Crystal	Symmetry	System	Theory	Remark	Result	experiment
rhombohedral Ca₂AuO₂Br	R3̄m, #166	-	BLYP	-	bulk modulus 57 GPa	-
tetragonal K₂BaPtO₄	I4̄m2, #119	-	HSE03	-	lowest zone-centre optic mode frequency (negative when imaginary) 60.14 1/cm	-
trigonal AlSiO₃	P3̄1m, #162	-	rMS-RPBEl	-	volume 11.6 Å³/atom	-
Mg2SiGeP3Bi	P1	-	r2SCAN+SOC	-	hole effective mass m_h* harmonically averaged over directions 0.284 m0; excess enthalpy over a mechanical mixture of C2 Mg₂Si₂P₃Bi and C2 Mg₂Ge₂P₃Bi -0.991 meV per atom	-
rhombohedral ZrSHCl	R3m, #160	[11̄00] axis strained uniaxially by -1.2%	r2SCAN+D3(BJ)	-	volume 16.8 Å³/atom	-
rhombohedral Sr₂TlIO₆	R3, #146	-	r²SCAN	-	lattice constant a 6.051 Å; c 16.19 Å; density 5.846 g/cm³; mean distance to the closest neighbouring atom 2.076 Å	-
rhombohedral Sc₂SbAsO₆	R3m, #160	-	r2SCAN+D3(BJ)	-	hole effective mass m_h* harmonically averaged over directions 1.806 m0	-
cubic NbO (niobium monoxide)	Pm3̄m, #221	at 5 GPa	GGA-PBEsol	-	near-Fermi-level density of states (DOS, window half-width ≈ 0.2 eV) 0.371 states/eV per atom; orientationally averaged unscreened plasma frequency 5.688 eV; ρ_0λ averaged over transport directions 9.844 10⁻¹⁶ Ω m²	-
orthorhombic ZnCd₂Te₃	Cmc2₁, #36	-	r²SCAN	-	formation energy -0.56 eV atom⁻¹	-
tetragonal Ti₆Ru₂ZnCd₃	I4mm, #107	-	AM05	doubtful: it includes the strain energy of another functional's geometry	formation energy -0.23 eV atom⁻¹	-
ZrRhPdAg	Pmmm	-	HSE	-	formation energy -0.69 eV atom⁻¹	-
rhombohedral HgPb₃S₃Se	R3m, #160	-	MACE-MPA-0 (machine-learned potential)	-	formation energy -0.39 eV atom⁻¹	-
B4 magnesium sulfide	-	-	PET-OMAD-S (machine-learned potential)	-	average lattice thermal conductivity at 300 K 26.48 W m⁻¹ K⁻¹; lattice thermal conductivity perpendicular to the c axis at 300 K 25.92 W m⁻¹ K⁻¹; lattice thermal conductivity κ_L along c at 300 K 27.60 W m⁻¹ K⁻¹; isotropic average of the lattice thermal conductivity tensor at 300 K in the absence of isotopic disorder 27.52 W m⁻¹ K⁻¹	-
tetragonal Cd₂Hg₂ZnS₅	I4̄m2, #119	(001) in-plane biaxial strain of -0.5%	Stillinger-Weber (force field)	-	ΔE vs. the undeformed cell 0.402 meV per atom; mean in-plane stress σ_∥ (positive = tensile) -0.540 GPa	-
trigonal ScPd₂Mg₂	P3̄m1, #164	-	r²SCAN	-	ρ(300 K) 14.7 μΩ cm	-
monoclinic InGaAlPTe₃	Cm, #8	-	vdW-DF3-opt1	-	volume 29.0 Å³/atom	-
tetragonal ZnIn₂SnSb₄	I4̄2m, #121	-	LDA	-	formation energy -0.07 eV atom⁻¹	-
trigonal Hg₂Be₄S₃Se₃	P3m1, #156	-	HSE	-	volume 19.2 Å³/atom	-
tetragonal LaW₂Ge₂C	P4/mmm, #123	-	MS1	-	near-Fermi-level density of states (DOS, window half-width ≈ 0.4 eV) 0.440 states/eV per atom	-
rhombohedral Ta₂PtAl₃	R3̄m, #166	-	GGA-PBEsol	-	lowest zone-centre optic mode frequency (negative when imaginary) 89.39 1/cm; ρ_ph(300 K) in the ab plane 21.94 μΩ cm; 300 K lattice-scattering resistivity along c 16.06 μΩ cm; λ_ep 0.249; average distance an electron travels between collisions at 300 K 8.482 nm	-
hexagonal CaTe (calcium telluride)	P6₃/mmc, #194	[11̄00] axis strained uniaxially by +1%	DD-r2SCANH	-	calculated band gap 2.84 eV	unstrained CaTe (Fm-3m): optical gap 4.1 eV
tetragonal CdHg₄SSe₄	I4̄m2, #119	-	PET-OMAD-S (machine-learned potential)	-	lowest zone-centre optic mode frequency (negative when imaginary) 18.40 1/cm	-
trigonal ordered Sn₀.₃₇₅Ge₀.₂₅Si₀.₃₇₅	P3m1, #156	-	GGA-PBEsol	-	c33 127.6 GPa; c44 27.86 GPa; ν_H 0.295; empirical Vickers hardness estimate 4.241 GPa; longitudinal sound speed in the polycrystalline material 4.520 km s⁻¹; transverse elastic wave velocity in the polycrystal 2.437 km s⁻¹	-
Fe3RuPt8	C2/m	-	GGA-PBEsol	not the ground state	volume 14.1 Å³/atom	-